rev-vdW-DF2 predicts that S4 Ta1 Te4 W3 in No. 6 has a calculated band gap of 0.00 eV.
DD-r²SCANH predicts that RTP (RbTiPO5) (at 5 GPa) has a calculated band gap of 6.07 eV. Experiment gives RbTiPO5 (Pna21) at ambient pressure an optical gap of 3.44 eV (along a, polarized transmission).
GLLB-SC gives B1 H5 Hg1 in No. 15 a calculated band gap of 1.41 eV.
DFT (r2SCAN) gives IrIn4 in Im-3m (on the lattice of FeIn4) a calculated band gap of 0.00 eV.
BLYP gives Ag1 Al1 Br3 H1 in No. 1 a calculated band gap of 3.82 eV.
DFT-PBEsol predicts that Ba1 Ga2 O6 Pb1 in No. 148 has a calculated band gap of 2.28 eV.
HISS predicts that B1 Pd1 Pt1 in No. 43 has a calculated band gap of 0.00 eV.
hybrid DFT (HSE06) predicts that Hf1 N4 Ti2 V1 in No. 8 has a calculated band gap of 0.00 eV.
hybrid DFT (HSE06) gives beta′-MoO3 in P21/c (at 1.5 GPa) a calculated band gap of 2.98 eV. In experiments on MoO3 (orthorhombic alpha-MoO3, Pnma) at ambient pressure, the band gap is 3.2 eV.
hybrid DFT (HSE06) predicts that LaAlAs2O6 in R-3 has a calculated band gap of 4.36 eV.
hybrid DFT (HSE06) predicts that Hf2TiSe3Te3 in P3m1 has a calculated band gap of 0.00 eV.
PBEsol+SOC gives KSmSe2 in R-3m a calculated band gap of 0.00 eV.